Q: What does HSE give for Sc4C3 [I-43d]?
A: The theoretical largest Eg near the Fermi energy is 1.051 eV and the theoretical energy gap between occupied and unoccupied states is 1.051 eV.

Q: What does r2SCANh give for a substitutional nitrogen impurity at the sulfur site (N_S) in rhombohedral Ba3Cr2S6 [R-3c] (sublattice concentration 1/24) (remark: not the ground state)?
A: The theoretical largest Eg near the Fermi energy is 1.439 eV, the theoretical energy gap between occupied and unoccupied states is 1.439 eV, the total spin moment ms of the cell is 23 Bohr magnetons and the maximum local spin moment is 3.702 Bohr magnetons.

Task: estimate the HSE result for Mn substituting for Ti (site 2 of 2) in La4Ti3O12 [R-3] (1 in 6).
Answer: theoretical largest Eg near the Fermi energy 3.754 eV, theoretical energy gap between occupied and unoccupied states 3.754 eV and total spin moment ms of the cell 3 Bohr magnetons
Experimentally, undoped La4Ti3O12 (R-3) has a band gap of 3.95 eV (powder, diffuse reflectance onset).

Q: What does HSE give for a substitutional beryllium impurity at the copper site (Be_Cu) (site 1 of 2) in kesterite Cu2ZnGeS4 (sublattice concentration 1/8)?
A: The theoretical largest Eg near the Fermi energy is 1.686 eV and the theoretical energy gap between occupied and unoccupied states is 0.000 eV.
As measured, undoped Cu2ZnGeS4 (I-4) has a band gap of 2.25 eV (single crystal, spectroscopic ellipsometry at room temperature).

Task: estimate the r²SCAN result for a neutral vacant calcium site (Va_Ca) in orthorhombic SrCaMgPAs [Cmc2_1] (60-atom host supercell).
Answer: theoretical largest Eg near the Fermi energy 1.607 eV and theoretical energy gap between occupied and unoccupied states 0.000 eV

Task: estimate the GGA-PBEsol result for a neutral vacant iodine site (Va_I) (site 1 of 2) in rhombohedral Sc7NiI12 [R-3] (40-atom host supercell) (remark: doubtful: the moment doesn't fit the electron count, so bands are partly filled on this k-mesh).
Answer: theoretical largest Eg near the Fermi energy 0.293 eV and theoretical energy gap between occupied and unoccupied states 0.000 eV

Q: What does WC give for a neutral selenium-on-tellurium antisite defect (Se_Te) (site 2 of 3) in triclinic Pb7SeTe6 [P-1] (28-atom host supercell)?
A: The theoretical largest Eg near the Fermi energy is 0.603 eV and the theoretical energy gap between occupied and unoccupied states is 0.603 eV.

Q: What does HSE give for a neutral Sb vacancy in chalcopyrite ZnGeSb2 [I-42d] (32-atom cell)?
A: The theoretical largest Eg near the Fermi energy is 0.401 eV and the theoretical energy gap between occupied and unoccupied states is 0.000 eV.

Q: What does DD-PBE0 give for a substitutional platinum impurity at the hafnium site (Pt_Hf) in tetragonal SrHfO3 [I4/mcm] (Pt doping level: 12.5%)?
A: The theoretical largest Eg near the Fermi energy is 4.676 eV and the theoretical energy gap between occupied and unoccupied states is 4.676 eV.
As measured, undoped SrHfO3 (cubic perovskite, Pm-3m) has a band gap of 6.1 eV.

Q: What does HSE give for a substitutional indium impurity at the lead site (In_Pb) (next to 3 Se) in triclinic PbCdSeTe [P1] (sublattice concentration 1/9)?
A: The theoretical largest Eg near the Fermi energy is 0.325 eV and the theoretical energy gap between occupied and unoccupied states is 0.000 eV.

Q: What does B3LYP give for P substituting for S in Sn3S2Se4 [P-3m1] (12.5% P) (remark: doubtful)?
A: The theoretical largest Eg near the Fermi energy is 0.636 eV and the theoretical energy gap between occupied and unoccupied states is 0.636 eV.

Q: What does B3PW91 give for trigonal ordered Sn0.5Ge0.5S0.5Se1.5 [P3m1]?
A: The theoretical largest Eg near the Fermi energy is 1.042 eV and the theoretical energy gap between occupied and unoccupied states is 1.042 eV.

Q: What does GGA-PBEsol give for a neutral vacant hafnium site (Va_Hf) in orthorhombic Zn2HfO4 [Imma] (28-atom host supercell)?
A: The theoretical largest Eg near the Fermi energy is 2.276 eV and the theoretical energy gap between occupied and unoccupied states is 0.000 eV.

Task: estimate the DD-r2SCANH result for V substituting for In in In2Si2O7 [C2/m] (1 in 6).
Answer: theoretical largest Eg near the Fermi energy 5.610 eV, theoretical energy gap between occupied and unoccupied states 5.610 eV, total spin moment ms of the cell 2 Bohr magnetons and maximum local spin moment 1.710 Bohr magnetons

Q: What does DD-r2SCANH give for trigonal SrBi2O6 [P-31m]?
A: The theoretical largest Eg near the Fermi energy is 3.732 eV and the theoretical energy gap between occupied and unoccupied states is 3.732 eV.
Experiment gives it a band gap of 1.93 eV (PbSb2O6 type).

Task: estimate the evGW@r2SCAN result for trigonal Mg3Nb6O11 [P-3m1].
Answer: theoretical largest Eg near the Fermi energy 1.381 eV and theoretical energy gap between occupied and unoccupied states 1.381 eV